Calculated properties

GGA-PBEsol gives ordered RbZn0.5Hg0.5F3 (#225) a volume of 16.0 Å³ per atom.

rSCAN predicts that ZrSnSe2S2 (P-4) (at 3 GPa) has an electron band mass of 0.57 m_0.

r²SCAN predicts that PtPdNi2 (R-3m) (spins ferromagnetic) has a volume of 13.2 Å³ per atom.

RPA@r2SCAN gives V2SnO6 (P-31m) (no spin) an energy relative to the ferromagnetically initialized configuration of 126.2 meV per V atom.

GGA-PBEsol predicts that CdGeTeO6 (#149) has an elastic stiffness coefficient c33 of 146.0 GPa, an elastic stiffness coefficient c44 of 39.04 GPa, a Poisson's ratio (Hill) of 0.313, a speed of sound (longitudinal, polycrystalline) of 5.735 km s⁻¹, a polycrystalline transverse sound velocity of 2.991 km s⁻¹ and a ΘD (elastic) of 434.7 K.

PBE0 gives YNbS4 (#15) a calculated smallest direct gap of 1.865 eV.

v2-sregTM gives Cs3O4F (#139) (keeping the Rb3O4F lattice) a density of states within about 0.2 eV of the Fermi energy of 1.122 states/eV per atom.

HSE06 gives HfPd3Si5 (Imm2) a density of states within about 0.2 eV of the Fermi energy of 0.240 states/eV per atom.

HSE06 predicts that rock-salt YN (Fm-3m) (-1% biaxial strain in the (111) plane) has a calculated smallest direct gap of 1.463 eV, a total energy per atom referenced to zero strain of 3.680 meV atom⁻¹ and a half-trace of the in-plane stress tensor (compression negative) of -4.116 GPa. Experiment gives unstrained YN (Fm-3m) a smallest direct gap of 1.45 eV (powder, optical absorption edge).

GGA-PBEsol gives CsBe4As3 (#123) an E_form of -0.25 eV/atom.

r²SCAN predicts that AgHF2 (#194) (+2.4% (0001) biaxial strain) has a calculated smallest direct gap of 1.987 eV.

LDA+SOC predicts that 4Hb-TaS2 (+1% (0001) biaxial strain) has a density of states within about 0.4 eV of the Fermi energy of 0.550 states/eV per atom.